DFT results

L10 NiFe (P4/mmm) (+1.5% uniaxial strain along [110]) was studied in DFT-r2SCAN, where its density of states N(E) averaged over approximately E_F ± 0.2 eV equals 0.609 states/eV per atom, its mean Fermi speed equals 5.274 10⁵ m/s, its spin polarisation near the Fermi level equals -56.01 % and its maximum site-projected spin moment equals 2.955 μB. As measured, unstrained NiFe (alloy, Fm-3m) has an ordered moment of 2.6 μB (for Fe, neutron diffuse scattering).

rhombohedral Se7O6F30 (R-3) was studied in DFT-r2SCAN, where its orientationally averaged electronic relative permittivity ε_r,∞ equals 2.387, its static refractive index n(0) averaged over directions equals 1.545 and its birefringence (n_e − n_o) equals 0.015.

CrWPt6 (P-6m2) was studied in DFT-r2SCAN (remark: doubtful: two programs disagree under PBEsol), where its density of states N(E) averaged over approximately E_F ± 0.2 eV equals 0.940 states/eV per atom.

Within DFT-r2SCAN, monoclinic CaIn2I4 (C2/m) (remark: without LO-TO splitting) is found to have a highest Γ-point phonon frequency of 182 cm-1.

Within rev-vdW-DF2, beta-KrF2 (P42/mnm) (at 2 GPa) is found to have a mean atomic volume of 18 Å³/atom.

Within MACE-MPA-0 (machine-learned potential), tetragonal CoPd4In5 (P4/mmm) is found to have a mean atomic volume of 17 Å³/atom.

monoclinic Ta2IrAl5 (C2/m) (+2.4% uniaxial strain along [010]) was studied in DFT-HSE06, where its computed band-gap energy equals 0.0 eV.

orthorhombic SnPd4In (Cmmm) was studied in DFT-r2SCAN, where its density of states N(E) averaged over approximately E_F ± 0.2 eV equals 0.370 states/eV per atom.